When orthorhombic ScRhPtAu (No. 47) is calculated with HISS, the volume is 16 Å³/atom.
We ran SOGGA on trigonal KRbSnCl₆ (No. 156) and found that its highest zone-centre vibration of the computed cell is 301.8 cm⁻¹.
We ran PBEsol on LaAu4Ag2 (I4/mmm) and found that its resistivity at 300 K is 24 μΩ cm.
We ran MS2 on hexagonal HfZr₂N₃ (No. 187) and found that its density of states within about 0.4 eV of the Fermi level is 0.257 states/eV per atom.
We ran r2SCAN on orthorhombic CsRbLi₂I₄ (No. 44) (biaxially strained by +1% in the (100) plane) and found that its lattice constant a is 4.679 Å, its lattice constant b is 8.365 Å, its lattice constant c is 17.25 Å, its density is 3.639 g/cm³, its mean distance to the nearest neighbour is 3.030 Å and its shortest distance from Cs to its first shell of neighbours is 3.820 Å.
We ran PBEsol on monoclinic AuAlS₂ (No. 5) and found that its formation energy is -0.7 eV/atom.
We ran HSE06 on Au5Ni (P4/mmm) and found that its volume is 16 Å³/atom.
We ran RPA@r²SCAN on BiFeO3 (Pm) (remark: not the ground state) and found that its formation energy is -1.5 eV/atom.
When tetragonal Ti₅Ir (No. 123) is calculated with r2SCAN, the density is 7.299 g/cm³, the mean distance to the nearest neighbour is 2.752 Å, the lattice constant a is 3.039 Å, the lattice constant c is 10.63 Å and the mean distance from the Ir site to its 8 nearest neighbours is 2.675 Å.
When tetragonal AuCuHgSnS₄ (No. 82) is calculated with PET-OMAD-S (machine-learned potential), the formation energy is -0.2 eV/atom.
When tetragonal La₂BiSb (No. 123) is calculated with r2SCAN, the density is 6.992 g/cm³, the mean distance to the nearest neighbour is 3.306 Å, the lattice constant a is 4.676 Å, the lattice constant c is 6.611 Å and the mean distance from the Bi site to its 6 nearest neighbours is 3.306 Å.
We ran vdW-DF on orthorhombic NiCu₃ (No. 47) and found that its volume is 12 Å³/atom.
We ran HSE06 on zinc-blende GaAs (F-43m) and found that its computed smallest direct gap is 1.388 eV. Experimentally, GaAs (F-43m) has a band gap of 1.42 eV (zincblende, 300 K, spectroscopic ellipsometry).
When Nb6RuAlC4 (P-6m2) is calculated with PET-MAD-S 1.6 (machine-learned potential), the elastic constant C44 is 59.61 GPa, the Poisson's ratio (Hill average) is 0.317, the longitudinal speed of sound in a polycrystal is 6.556 km/s, the transverse speed of sound in a polycrystal is 3.394 km/s and the elastic Debye temperature is 477.3 K.
When rhombohedral SrMgS₂O₈ (No. 148) is calculated with PET-MAD-S 1.6+D3(BJ) (machine-learned potential), the bulk modulus is 69 GPa.
We ran PBEsol on rhombohedral Al4C3 (R-3m) (+3.6% shear strain between [0001] and [11-20]) and found that its lowest optical phonon at the zone centre (negative if imaginary) is 162.8 cm⁻¹, its mean electronic relative permittivity is 8.127 and its long-wavelength refractive index (mean over directions) is 2.851. Measurements on unstrained Al4C3 (hexagonal, R-3m) find a refractive index of 2.7 (at 589 nm).
We ran BEEF-vdW on monoclinic ordered Pd₄Sn₀.₅Ge₀.₅ (No. 12) and found that its formation energy is -0.3 eV/atom.
We ran mTASK on tetragonal RuPtAl₂ (No. 123) and found that its density of states within about 0.2 eV of the Fermi level is 0.127 states/eV per atom.
When tetragonal BeZn₄S₅ (No. 119) (biaxially strained by +1.2% in the (001) plane) is calculated with r2SCAN, the lattice constant a is 3.771 Å, the lattice constant c is 26.27 Å, the density is 3.830 g/cm³, the mean distance to the nearest neighbour is 2.284 Å, the shortest distance from Be to its first shell of neighbours is 2.185 Å and the longest distance from Be to its first shell of neighbours is 2.185 Å.
We ran PET-MAD-S 1.6 (machine-learned potential) on tetragonal ZrVPb (No. 139) and found that its bulk modulus is 105 GPa.
We ran SOGGA on V3GaO6 (R3) and found that its density of states within about 0.2 eV of the Fermi level is 0.711 states/eV per atom, its spin polarisation near the Fermi level is 97.62 % and its largest spin moment on one atom is 1.872 μB.
When trigonal Pb₂HgZnS₄ (No. 156) (lattice fixed to that of Cd₂HgZnS₄) is calculated with PBEsol, the lowest optical phonon at the zone centre (negative if imaginary) is -48.03 cm⁻¹.
We ran LDA on rhombohedral Cd₃SnS₃Se (No. 160) and found that its density of states within about 0.2 eV of the Fermi level is 0.109 states/eV per atom.
We ran PBEsol on W2Co3Al (Cmmm) and found that its bulk modulus is 267 GPa.
When monoclinic Hg₆Se₄TeS (No. 8) is calculated with N12, the energy of mixing from Hg3Se2Te and Hg3Se2S in the P3m1 structure is 0.844 meV/atom.
We ran vdW-DF on RbTlPdF3Br (Pm) (+2% biaxial strain in the (001) plane) and found that its energy relative to the unstrained cell is 2.264 meV/atom and its mean in-plane stress, positive in tension is 0.701 GPa.
When trigonal Pb₃Hf₂SnO₉ (No. 156) (lattice fixed to that of Pb₃Hf₂TiO₉) is calculated with HSE06, the mean distance to the nearest neighbour is 2.097 Å and the mean distance from the Sn site to its 6 nearest neighbours is 2.038 Å.
We ran r2SCAN on monoclinic Sc₄GeO₈ (No. 12) and found that its highest zone-centre vibration of the computed cell is 717.9 cm⁻¹.
When orthorhombic Ga₂AlSb₂As (No. 44) is calculated with PET-OMat-S (machine-learned potential), the bulk modulus is 50 GPa.
We ran HSE06+BSE on trigonal RbScHgBr₆ (No. 149) and found that its binding energy of the lowest direct exciton is 1.022 eV and its energy of the lowest bright exciton is 2.204 eV.
We ran PBEsol on tetragonal ordered Sr₁.₅Ca₀.₅Zn (No. 123) and found that its formation energy is -0.1 eV/atom.
We ran PBEsol on tetragonal YZrNb₂Ge₂ (No. 99) and found that its volume is 19 Å³/atom.